DFT results

Formula & Symmetry & Case & experiment & Theory & Computed Eg^dir [eV] \\
\hline
RbBiOTe & R3m & - & - & hybrid DFT (HSE06) & 1.825 \\
wolframite-type ScNbO4 & - & - & optical gap = 4.8 eV (from a fit with excitons, not a Tauc plot, at room temperature, by diffuse reflectance, on a powder) & GW (G0W0 from PBEsol) & 5.311 \\
Cu2ZnSiS2Se2 & Fmm2 & -3% (001) biaxial strain & - & r2SCAN+D4 & 1.380 \\
InGa3SbAs3 & Amm2 & - & - & M06 & 0.167 \\
B2NAs & I-42d & - & - & DSH & 3.151 \\
C2Br4S2 & P21/c & - & - & GW (G0W0 from PBEsol) & 3.972 \\
zinc-blende BP & F-43m & -1.2% (111) biaxial strain & BP (F-43m): smallest direct gap = 4.25 eV (film, photo- and electroreflectance) & DD-RSH-CAM & 4.218 \\
HfThCl8 & I-4m2 & +0.5% (110) biaxial strain & - & GAM & 3.237 \\